In experiments on Ti2O3 (R-3c), the volume is 10.53 Å³/atom (diffraction). When trigonal titanium(III) oxide (Ti₂O₃) [P3̄1c] is calculated with GGA-PBE, the volume is 11 Å³ per atom.

When NbZn3 (Pm-3m) is measured, the volume is 15.22 Å³/atom (diffraction). When L12 NbZn₃ is calculated with GGA-PBE, the volume is 15 Å³ per atom.

We ran r²SCAN on hexagonal BaScBO₃F₂ [P6̄2c] and found that its formation energy is -3.6 eV per atom.

We ran RPBE on trigonal MgSnPbBr₆ [P312] and found that its calculated band gap is 1.9 eV.

When HfWO4 [Pc] (-0.75% biaxial strain in the (100) plane) is calculated with GGA-PBE, the volume is 12 Å³ per atom.

When Sr2BiNbO6 [I4/m] (at 7.5 GPa) is calculated with mBJ, the calculated band gap is 2.5 eV.

When ZnSe (F-43m) is measured, the volume is 22.55 Å³/atom (diffraction). We ran PBE+D3(BJ) on NaCl-type zinc selenide and found that its volume is 19 Å³ per atom.

In experiments on ZnTe (F-43m), the bulk modulus is 51 GPa (zincblende). When cubic zinc telluride is calculated with GGA-PBE, the bulk modulus is 43 GPa.

We ran GGA-PBEsol on monoclinic Pd₂Ni₂PtSi₃ [Pm] and found that its density of states within about 0.2 eV of the Fermi level is 0.463 states/eV per atom.

We ran GGA-PBEsol on tetragonal CsGeBrI₂ [P4/mmm] and found that its formation energy is -1.1 eV per atom.

When tetragonal HfZrGe₂O₈ [I4̄] is calculated with MACE-MPA-0 (machine-learned potential) (remark: without LO-TO splitting), the highest zone-center phonon frequency is 729 cm⁻¹.

We ran r²SCAN on tetragonal Bi₂TiAlO₆ [P4/mmm] (under 1.5 GPa pressure) and found that its lattice constant a is 3.856 Å, its lattice constant c is 7.683 Å, its density is 8.560 g/cm³, its mean distance to the nearest neighbour is 2.051 Å, its shortest distance from Al to its first shell of neighbours is 1.865 Å and its longest distance from Al to its first shell of neighbours is 1.928 Å.

In the lab, Ge (Fd-3m) shows a bulk modulus of 75 GPa (diamond, 300 K). When diamond-cubic germanium [Fd3̄m] is calculated with GFN1-xTB (tight binding), the bulk modulus is 69 GPa.

We ran LDA on ScBP2 [P-3m1] and found that its density of states within about 0.2 eV of the Fermi level is 0.470 states/eV per atom.

When hexagonal PbHgSeTe [P6₃mc] (biaxial ε∥ = +1.6%, (0001) plane) is calculated with PBE+D3(BJ), the energy relative to the unstrained cell is 2.672 meV/atom and the mean in-plane stress, positive in tension is 0.735 GPa.

We ran MACE-MPA-0 (machine-learned potential) on monoclinic FeCoW₂O₈ [P2] (biaxial ε∥ = +2%, (001) plane) and found that its energy relative to the unstrained cell is 5.574 meV/atom and its mean in-plane stress, positive in tension is 3.627 GPa.

When BiInO3 (Pna21) is measured, the volume is 13.99 Å³/atom (diffraction). When rhombohedral bismuth indate (BiInO₃) [R32] is calculated with PET-OMat-S (machine-learned potential), the volume is 15 Å³ per atom.

Experimentally, unstrained GaN (P63mc) has an electron mass of 0.2 m_e. When wurtzite GaN [P63mc] (+2% biaxial strain in the (0001) plane) is calculated with GGA-PBEsol, the mean electron effective mass is 0.14 electron masses.

We ran PBEsol0 on cubic rubidium auride (RbAu) [Pm3̄m] and found that its calculated smallest direct gap is 2.646 eV.

When a two-dimensional crystal of InGaS₂ is calculated with LDA (remark: doubtful), the hole mass (harmonic mean over directions) is 2.246 m_e.

Experiment gives Pt3Sn (Pm-3m) at ambient pressure a volume of 16.00 Å³/atom (diffraction). We ran LDA on L12 Pt₃Sn (under 8 GPa pressure) and found that its volume is 15 Å³ per atom.

We ran r²SCAN on TaTi3Si4 [Pmmm] (at 4.5 GPa) and found that its density of states within about 0.2 eV of the Fermi level is 0.525 states/eV per atom.

Experimentally, unstrained WN (P-6m2) has a volume of 10.23 Å³/atom (diffraction). We ran CHGNet 0.3.0 (machine-learned potential) on delta-WN [P-6m2] (+2% biaxial strain in the (0001) plane) and found that its volume is 11 Å³ per atom.

We ran GGA-PBEsol on SiO2 [P6222] and found that its energy relative to the Ima2 structure is 2.62 meV/atom.